Calculated properties

Ta8Nb5 (space group #2)
functional: HSE03
electronic density of states near the Fermi level (within about 0.4 eV): 1.148 states/eV per atom

AlSCl, 2D sheet
functional: r2SCAN
lattice constant a: 3.624 Å
thickness between the outermost atoms: 3.038 Å

(110) MgYPd2 surface (space group #123), 4.8 Å thin film
functional: r2SCAN
work function: 3.37 eV

B2 CoAl, substitutional As on the Al site (As_Al), 1 out of 16
functional: r2SCAN
electronic density of states near the Fermi level (within about 0.4 eV): 0.393 states/eV per atom
spin polarization P close to the Fermi level: 53.33 %
cell spin magnetic moment: 4.675 Bohr magnetons
largest local magnetic moment (spin contribution): 0.416 Bohr magnetons

SrCaAl2O5 (space group #8)
functional: rigid-ion Morse (force field)
atomic volume: 11.9 Å3/atom

(110) V4W3Cr surface (space group #123), 6.4 Å thin film
functional: r2SCAN
electronic density of states near the Fermi level (within about 0.2 eV): 1.057 states/eV per atom

InGa2AlN2P2 (space group #1)
functional: LDA
electronic density of states near the Fermi level (within about 0.4 eV): 0.066 states/eV per atom

MgCe (space group #221), neutral Mg on the Ce site (Mg_Ce), 32-site supercell, μ_Ce at the Ce-rich limit
functional: PBEsol
remark: doubtful
ΔE_f: -0.82 eV

BaYLiSe3 (space group #11)
functional: PBEsol
formation energy from the elements: -1.84 eV/atom

Cs2Ca2PSb (space group #99)
functional: HSE06
atomic volume: 39.4 Å3/atom

HfTiSe3Te (space group #156), substitutional I on the Te site (I_Te), 1 out of 4
functional: r2SCAN+SOC
remark: doubtful: it includes the strain energy of another functional's geometry
ΔE_sub: -0.15 eV

Ba3In2Bi4, film with its surfaces parallel to the (010) planes, ≈7-Å-thick layer, indices in the ordered crystal's lattice basis
functional: WC
calculated smallest valence-to-conduction band gap at the same k-point: 0.305 eV

InGaPSb (space group #24), neutral Ga on the Sb site (Ga_Sb), 32-atom supercell, referenced to the pure elements
functional: HSE06
remark: doubtful: it includes the strain energy of another functional's geometry
ΔE_f: 1.91 eV

GeSnO4 (space group #14)
functional: MACE-MPA-0 (machine-learned potential)
atomic volume: 11.1 Å3/atom

Ga2Te5 (space group I4/m), (101) surface, 5.1 Å film
functional: HSE06
calculated smallest valence-to-conduction band gap at the same k-point: 1.722 eV
measured: Ga2Te5 (I4/m): smallest direct gap 1.36 eV (film, optical absorption corrected for scattering)

La2RhBi4 (space group #115)
functional: r2SCAN+D3(BJ)
electronic density of states near the Fermi level (within about 0.4 eV): 0.676 states/eV per atom